Calculated properties

Calculations on MnCo₂Sn intermetallic (Fm3̄m) (+1.5% strain applied along the [110] axis) with OFR2 yield a net magnetic moment μ of 1.3 μB/atom. Experimentally, unstrained MnCo2Sn (Fm-3m) has a saturation moment per atom of 1.27 μB (saturation magnetisation).
With AM05, we obtain for manganese hafnium fluoride (MnHfF₆) (Fm3̄m) a net magnetic moment μ of 0.6 μB/atom.
Calculations on V₂S₃Se (Pm) with HSE06+D3(BJ) yield a net magnetic moment μ of 0.3 μB/atom.
With DFT-LDA, we obtain for FePd5 (P-62m) a net magnetic moment μ of 0.8 μB/atom.
Calculations on manganese iron silicide (MnFeSi₄) (P4/mmm) with AM05 yield a net magnetic moment μ of 0.0 μB/atom.
With GGA-PBEsol, we obtain for rubidium chromium sulfide (RbCrS₂) (R3m) (under biaxial strain of +2% in the (101̄0) plane) a net magnetic moment μ of 0.8 μB/atom.
Calculations on Fr₂MnI₂Cl₄ (I4/mmm) (under biaxial strain of +1% in the (001) plane) with HSE yield a net magnetic moment μ of 0.3 μB/atom.
Calculations on HfVS4 (P2/m) with AM05+SOC yield a net magnetic moment μ of 0.2 μB/atom.